{"formula": "L12 TiNi3", "sg": "Pm-3m", "xc": "DFT-PBEsol", "isotropic aggregate V_P [km/s]": 6.567, "polycrystalline transverse sound velocity [km/s]": 3.599, "Debye temperature Θ_D from the average sound velocity [K]": 533.2}
{"formula": "trigonal GaInSb2", "sg": "No. 156", "xc": "DFT-r2SCAN", "lattice constant a [Å]": 4.471, "lattice parameter c [Å]": 7.399, "density [g/cm3]": 5.548, "average nearest-neighbor distance [Å]": 2.709, "average bond length from Ga to its 4 closest atoms [Å]": 2.703}
{"formula": "trigonal Al5GaN6", "sg": "No. 156", "case": "ε_[0001] = -1%, uniaxial", "xc": "PET-OMat-S (machine-learned potential)", "mean κ_lat (T = 300 K) [W/(m·K)]": 119.0, "lattice thermal conductivity perpendicular to the c axis at 300 K [W/(m·K)]": 146.1, "lattice thermal conductivity in the c direction at 300 K [W/(m·K)]": 64.68, "mean phonon thermal conductivity κ_ph at 300 K, excluding phonon-isotope scattering [W/(m·K)]": 122.9}
{"formula": "tetragonal PtS", "sg": "No. 131", "case": "+2.25% shear deformation between [110] and [001]", "xc": "DFT-PBEsol", "strain energy per atom [meV per atom]": 0.822, "τ_shear [GPa]": 0.642}
{"formula": "tetragonal CdLiRbS2", "sg": "No. 119", "xc": "DFT (LDA)", "E_form [eV per atom]": -1.16}
{"formula": "orthorhombic In3ZnAg4La2", "sg": "No. 38", "xc": "DFT-r2SCAN", "calculated band gap E_g [eV]": 0.00}
{"formula": "rhombohedral W2Nb3", "sg": "No. 166", "xc": "r2SCAN+SOC", "electronic DOS in a window of about ±0.2 eV centered on the Fermi energy [states/eV per atom]": 0.806}
{"formula": "monoclinic MgAs2S6", "sg": "No. 12", "xc": "DFT-PBEsol", "E_form [eV per atom]": -0.19}
{"formula": "hexagonal AuSrP", "sg": "No. 187", "xc": "SevenNet-l3i5 (machine-learned potential)", "remark": "without LO-TO splitting", "highest-frequency Γ mode without LO–TO splitting [cm⁻¹]": 196}
{"formula": "rhombohedral TlPF6", "sg": "No. 148", "case": "using the TlAsF6 cell parameters", "xc": "DFT-r2SCAN", "frequency of the lowest Γ-point optical mode (negative values denote imaginary frequencies) [cm⁻¹]": 38.76, "orientationally averaged electronic relative permittivity ε_r,∞": 2.185, "directionally averaged long-wavelength refractive index": 1.478, "refractive index difference n_e − n_o": 0.028}
{"formula": "monoclinic FeNi", "sg": "No. 12", "xc": "EAM (force field)", "volume per atom [A^3/atom]": 11.3, "measured": "FeNi (P4/mmm): volume = 11.49 Å³/atom (diffraction)"}
{"formula": "VFeBi", "sg": "P63/mmc", "xc": "PET-OMat-S (machine-learned potential)", "frequency of the lowest Γ-point optical mode (negative values denote imaginary frequencies) [cm⁻¹]": -41.15}